Calculated properties

Formula  Space group  Case  Method  Remark  Result  experiment
HgZn2Te3  P3m1  +1.2% shear deformation between [1-100] and [11-20]  GGA-PBEsol  -  computed smallest direct gap 0.207 eV  -
fct CoPt  -  -  optB88-vdW  -  net magnetic moment μ 1.10 μ_B/atom  net moment 1.2 μB/atom
Al3AsSb2  I-4m2  -  PBEsol on HSE06 bands with spin–orbit coupling  -  direction-averaged μe at 300 K 1848 cm²/(V s); electron mobility perpendicular to the c axis at 300 K 1982 cm²/(V s); c-axis component of the electron mobility tensor at 300 K 1579 cm²/(V s); average electron mobility in the strained plane at 300 K 1982 cm²/(V s); out-of-plane electron mobility at 300 K under in-plane strain 1579 cm²/(V s); directionally averaged hole mobility at 300 K 632.6 cm²/(V s)  -
BaSr2S3  Immm  -  r2SCAN meta-GGA  -  direction-averaged hole mass mh (harmonic mean) 0.589 m0  -
AgAl3As2Te2  P-4m2  -1.6% biaxial strain in the (100) plane  GGA-PBEsol  without LO-TO splitting  ω_max(Γ) 373 cm⁻¹  -
Cr3Ir  Pm-3n  -  DFT-LDA  -  mean atomic volume 11.8 A^3/atom  volume 12.85 Å³/atom (diffraction)
β-Ta2N  -  -  r2SCAN+SOC  -  mean atomic volume 13.3 A^3/atom  -
KNa3Se2  P-4m2  -  DFT-LDA  doubtful: it includes the strain energy of another functional's geometry  E_form -1.05 eV/atom  -